DFT results

| Compound | Space group | Case | Theory | Result | experiment |
|---|---|---|---|---|---|
| BiSbTe | P4/nmm | - | r²SCAN+rVV10 | spectral width of the hyperbolic region 0.08 eV; CIELAB chroma C*ab 2; lightness L* 87; a* -1; CIELAB yellow-blue coordinate b* -2; minimum plasma energy over polarizations 0.57 eV | - |
| ZnHfN2 | P3m1, No. 156 | - | r²SCAN+rVV10 | atomic volume 11.9 Å³ per atom | - |
| MgPdCuGe | F-43m, No. 216 | - | r²SCAN | total magnetic moment per atom 0.00 μB per atom | - |
| Rb2Ba4O | C222 | - | r²SCAN+rVV10 | total magnetic moment per atom 0.09 μB per atom | - |
| LiYSb2 | P4/nmm, No. 129 | - | r²SCAN | density 5.72 g/cc; signed distance to the hull of all other phases (positive above) 24 meV per atom; electronic density of states at the Fermi level N(EF) 0.19 per eV per atom | - |
| BaPtSb | P-6m2 | - | r²SCAN+rVV10 | second-largest principal plasma energy ħω_p as a fraction of the largest 1 | - |
| KTlBi2S4 | Imma | - | r²SCAN+rVV10, averaged at 300 K | average effective mass of holes 0.19 m0 | - |
| Mg2Pd6B | Fm-3m, No. 225 | - | PBEsol, quasi-harmonic to first order | direction-averaged linear CTE at 300 K from PBEsol 10.5 ppm/K; mean linear CTE (300–1000 K, PBEsol) 11.2 ppm/K; average Grüneisen parameter at 300 K (PBEsol) 1.85; thermal pressure coefficient αK_T at 300 K (PBEsol) 4.87 MPa/K | - |
| LuCuZnIn | F-43m | - | r²SCAN | formation energy -0.32 eV per atom | - |
| CoCuSi4 | R-3m, No. 166 | - | GGA-PBEsol | total magnetic moment per atom 0.00 μB per atom | - |
| LiScIrSn | F-43m, No. 216 | - | derived from r²SCAN and from Eliashberg theory (on PBEsol's linear response) | μ₀H_c(0 K) 3 mT | - |
| Mg2PdH2 | I4/mmm, No. 139 | - | GGA-PBEsol | atomic volume 11.7 Å³ per atom | - |
| KMgH3 | Pm-3m, No. 221 | - | r²SCAN | total magnetic moment per atom 0.00 μB per atom | - |
| Sr3Bi4I2 | I4/mmm, No. 139 | - | r²SCAN+rVV10 | total magnetic moment per atom 0.00 μB per atom | - |
| cubic antiperovskite La3AlN | - | - | phonons alone in PBEsol, at 300 K | electron λ_mfp(300 K) 5.9 nm | - |
| Ni5InP | P4/mmm, No. 123 | - | PBEsol with the coupling to phonons | electronic specific heat coefficient γ 3.77 mJ/(mol K²) | - |
| Li5S2Cl | Imm2, No. 44 | - | r²SCAN | atomic volume 17.3 Å³ per atom | - |
| LuYRh2 | Fm-3m, No. 225 | - | GGA-PBE | formation energy -0.88 eV per atom | - |
| K3Ta(O2)4 | I-42m | - | HSE | calculated energy gap 5.51 eV | - |
| LiTiPt2 | Fm-3m, No. 225 | - | r²SCAN, from the optical spectrum | free-carrier plasma energy 6.53 eV | - |
| PaTe | Pm-3m, No. 221 | - | r²SCAN+rVV10 | atomic volume 26.6 Å³ per atom | - |
| Cr3Al2Si4 | C2, No. 5 | - | r²SCAN | density 4.83 g/cc; signed distance to the hull of all other phases (positive above) 43 meV per atom; E_coh 4.24 eV per atom; electronic density of states at the Fermi level N(EF) 0.21 per eV per atom | - |
| B1 AgBr | - | - | HSE | Eg (HSE06) 2.03 eV | band gap = 2.7 eV (indirect) |
| ZrWRe | Imma, No. 74 | - | GGA-PBEsol | clean-limit coherence length 516 nm; λ⟨ω²⟩ 143 meV²; London magnetic penetration depth of the defect-free crystal 55 nm; Allen–Dynes logarithmic average frequency 15.6 meV | - |
| LiZnN | F-43m, No. 216 | - | rev-vdW-DF2 | atomic volume 9.8 Å³ per atom | volume = 9.67 Å³/atom (diffraction) |
| Pb2DyTaO6 | R3, No. 146 | - | GGA-PBEsol | atomic volume 14.4 Å³ per atom | - |
| Na5BaPbBi | R3m, No. 160 | - | r²SCAN+rVV10 | density 4.68 g/cc; signed distance to the hull of all other phases (positive above) 54 meV per atom; E_coh 2.12 eV per atom; electronic density of states at the Fermi level N(EF) 0.00 per eV per atom | - |
| CaSnS2 | I4_1/amd, No. 141 | - | vdW-DF-cx | density 3.95 g/cc; signed distance to the hull of all other phases (positive above) 39 meV per atom | - |
| Sn(NH2)2F2 | C2/m, No. 12 | - | HSE | calculated smallest direct gap 4.81 eV | - |
| orthorhombic Cd2SnO4 | - | - | HSE | atomic volume 12.7 Å³ per atom | volume = 12.51 Å³/atom (diffraction) |
| Y2RuGe2 | C2/m, No. 12 | wavelength: 633, thickness: 10 | r²SCAN, from the optical spectrum | free-carrier plasma energy 2.03 eV | - |
| SrCuGa | P6_3/mmc, No. 194 | - | r²SCAN, from the optical spectrum | free-carrier plasma energy 5.62 eV | - |